Simulation summary

Mn3Ga2Si (Cmmm) was studied in r2SCAN, where its polycrystalline longitudinal sound velocity equals 5.667 km/s, its transverse acoustic velocity vT in polycrystalline form equals 3.274 km/s and its elastic Debye temperature θD equals 462.0 K.

cubic perovskite TlNiF₃ (biaxially strained by +2% in the (110) plane) was studied in HSE06, where its magnetic moment per atom equals 0.00 μB per atom. In experiments on unstrained TlNiF3 (6H, P63/mmc), the saturation moment per atom is 0.084 μB (77 K).

Si2Ge3C (P3m1) was studied in PBEsol, where its elastic Debye temperature θD equals 412.8 K.

Within rVV10, intermetallic Ta₅Ru (Cmmm) (sheared by +3% between the [010] and [100] axes) is found to have a DOS within ~0.2 eV of EF of 0.806 states/eV per atom, a strain energy per atom of 3.597 meV per atom and a shear stress of 2.280 GPa.

Within r²SCAN+D3(BJ), alpha-krypton difluoride is found to have a D_calc of 3.692 g cm⁻³, a ⟨dNN⟩ of 1.902 angstrom, a c lattice constant of 6.494 angstrom and a minimum pair distance r_min around Kr sites of 1.902 angstrom. When KrF2 (I4/mmm) is measured, a = 4.179, c = 6.489 Å (single crystal, 148 K, single-crystal X-ray diffraction). When KrF2 (solid) is measured, the density is 3.22 g/cm³.

Within optPBE-vdW, intermetallic La₃Au₂Ga₂ (C2/m) (remark: doubtful: it includes the strain energy of another functional's geometry) is found to have a ΔEf of -0.72 eV per atom.

RbMgCrF₆ (rubidium magnesium chromium fluoride) (P312) was studied in SCAN0, where its maximum spin magnetic moment on a single atom equals 2.869 Bohr magnetons.

Within PBEsol, RbCdCO₃H (P-6m2) (constrained to the KCdCO₃H lattice) is found to have a calculated Eg^dir of 1.225 eV.

intermetallic Fe₄Pt₄Ni (I4/mmm) (under 16 GPa pressure) was studied in PBEsol+DMFT, where its max. long-lived d moment (PM state) equals 2.070 Bohr magnetons and its largest equal-time local magnetic moment of any d shell equals 2.531 Bohr magnetons.

Cs₂CuTe₂ (cesium copper telluride) (C2/m) was studied in PBEsol, where its ΔEf equals -0.62 eV per atom.

Ir₈Li₃ZnGe₄ (iridium lithium zinc germanide) (I4/mmm) was studied in LDA (VWN), where its DOS within ~0.4 eV of EF equals 0.244 states/eV per atom.

Within MACE-MPA-0 (machine-learned potential), intermetallic TiNi₅Cu₂ (I4/mmm) (biaxially strained by -0.8% in the (001) plane) is found to have a cell volume per atom of 11.6 Å^3/atom.